DFT results

According to PBEsol, a neutral Si-on-Ge antisite (next to 1 C) in Ge3Si2C (space group P3m1) (54-atom cell) has an average DOS within approximately ±0.4 eV of the Fermi level of 0.135 states/eV per atom. At the HSE06 level, a Sb substitutional on Si in hexagonal manganese silicide (Mn5Si3) (space group P6_3/mcm) (16.7% Sb doping) (remark: doubtful: the cells may be in different spin or electronic states, so their differences needn't come from the stated change) shows an average DOS within approximately ±0.4 eV of the Fermi level of 0.356 states/eV per atom and a net spin magnetisation per cell of 38.27 μB. At the r2SCAN level, monoclinic zirconium titanium vanadium silicide (ZrTi3V2Si6) (space group Pm) shows an average DOS within approximately ±0.4 eV of the Fermi level of 0.610 states/eV per atom. At the MS2 level, orthorhombic strontium tungsten oxide (Sr2WO4) (space group Fmmm) shows an average DOS within approximately ±0.4 eV of the Fermi level of 0.336 states/eV per atom. At the v2-sregTM level, Ru substituting for Fe in FeAl (space group Pm-3m) (1 in 16) (remark: doubtful) shows an average DOS within approximately ±0.4 eV of the Fermi level of 1.015 states/eV per atom, a near-EF spin polarization of -51.30 %, a net spin magnetisation per cell of 13.43 μB and a maximum local spin moment of 1.450 μB. At the PBEsol level, a S substitutional on N (site 2 of 3) in trigonal hafnium zirconium titanium nitride (Hf3Zr2TiN6) (space group P-3m1) (site fraction 1/24) shows an average DOS within approximately ±0.4 eV of the Fermi level of 0.322 states/eV per atom. According to HSE06, orthorhombic Ge2 Mo1 Si2 W1 (space group Amm2) has an average DOS within approximately ±0.4 eV of the Fermi level of 0.086 states/eV per atom. At the optB88-vdW level, a Zn substitutional on Cu in hexagonal calcium copper silicide (CaCu2Si) (space group P6_3/mmc) (site fraction 1/16) (remark: doubtful) shows an average DOS within approximately ±0.4 eV of the Fermi level of 0.338 states/eV per atom. At the HSE06 level, As substituting for S in Cu3SbS4 (space group P-43m) (25% As) shows an average DOS within approximately ±0.4 eV of the Fermi level of 0.337 states/eV per atom. According to r2SCAN, monoclinic iron palladium antimonide (Fe2Pd8Sb) (space group C2/m) has an average DOS within approximately ±0.4 eV of the Fermi level of 0.568 states/eV per atom, a near-EF spin polarization of -43.41 % and a maximum local spin moment of 3.533 μB. According to GFN1-xTB (tight binding), a neutral native Ti interstitial in tetragonal magnesium titanium oxide (MgTi4O8) (space group I-4m2) (supercell size: 26 atoms) has an average DOS within approximately ±0.4 eV of the Fermi level of 1.132 states/eV per atom. According to PBEsol, the neutral Cu interstitial in monoclinic zirconium vanadium oxide (ZrVO4) (space group P2/c) (supercell size: 24 atoms) has an average DOS within approximately ±0.4 eV of the Fermi level of 0.361 states/eV per atom, a near-EF spin polarization of 97.28 %, a net spin magnetisation per cell of 5 μB and a maximum local spin moment of 1.111 μB. At the HSE06 level, tau-MnAl (space group P4/mmm) shows an average DOS within approximately ±0.4 eV of the Fermi level of 0.380 states/eV per atom, a near-EF spin polarization of -44.18 % and a maximum local spin moment of 3.884 μB. In experiments on MnAl (τ, P4/mmm), the ordered moment is 1.94 μB (for Mn). According to HSE06, a Mn substitutional on Ni in cubic Hf-Pt-Ni compound HfPtNi4 (space group F-43m) (site fraction 1/16) has an average DOS within approximately ±0.4 eV of the Fermi level of 0.353 states/eV per atom, a near-EF spin polarization of -4.22 %, a net spin magnetisation per cell of 11.24 μB and a maximum local spin moment of 3.894 μB. At the SOGGA level, AlB2-type ScB2 (space group P6/mmm) shows an average DOS within approximately ±0.4 eV of the Fermi level of 0.293 states/eV per atom. According to PBEsol, a neutral W-on-Cr antisite (next to 8 Cr) in WCr3 (space group Fm-3m) (32-atom cell) (remark: doubtful) has an average DOS within approximately ±0.4 eV of the Fermi level of 0.751 states/eV per atom and a net spin magnetisation per cell of 1.171 μB. According to r2SCAN, a neutral Pt monovacancy in orthorhombic Ca-Pt-Pd-Sn compound Ca2PtPdSn4 (space group Amm2) (supercell size: 32 atoms) has an average DOS within approximately ±0.4 eV of the Fermi level of 0.344 states/eV per atom. According to optB86b-vdW, a Mo substitutional on Ru in monoclinic Sc-Ru-Co compound Sc3Ru2Co (space group C2/m) (site fraction 1/8) has an average DOS within approximately ±0.4 eV of the Fermi level of 0.736 states/eV per atom. According to rev-vdW-DF2, B11 TiAu (space group P4/nmm) has an average DOS within approximately ±0.4 eV of the Fermi level of 0.610 states/eV per atom. At the r2SCAN level, an O substitutional on N in cubic sodium nitride (Na3N) (space group Pm-3m) (site fraction 1/8) shows an average DOS within approximately ±0.4 eV of the Fermi level of 0.160 states/eV per atom. At the r2SCAN level, double perovskite MgLa2IrO6 shows an average DOS within approximately ±0.4 eV of the Fermi level of 0.311 states/eV per atom, a near-EF spin polarization of -59.41 % and a maximum local spin moment of 0.535 μB. Experimentally, MgLa2IrO6 (P21/c) has an ordered moment of 0.6 μB (for Ir, new refinement of earlier neutron powder data). According to r2SCAN+SOC, a neutral Hf vacancy (6-fold site) in Hf2Pd (space group Fd-3m) (24-atom cell) has an average DOS within approximately ±0.4 eV of the Fermi level of 1.009 states/eV per atom. At the HSE06 level, a Ge substitutional on Ga (4-fold site) in orthorhombic Ca-Ag-Ga-Al compound Ca2AgGa3Al4 (space group C222) (site fraction 1/9) shows an average DOS within approximately ±0.4 eV of the Fermi level of 0.218 states/eV per atom. At the r2SCAN+rVV10 level, Ti substituting for Nb (next to 2 Nb, 4 Ni and 6 Rh) in NbRhNi (space group Amm2) (25% Ti) shows an average DOS within approximately ±0.4 eV of the Fermi level of 0.648 states/eV per atom.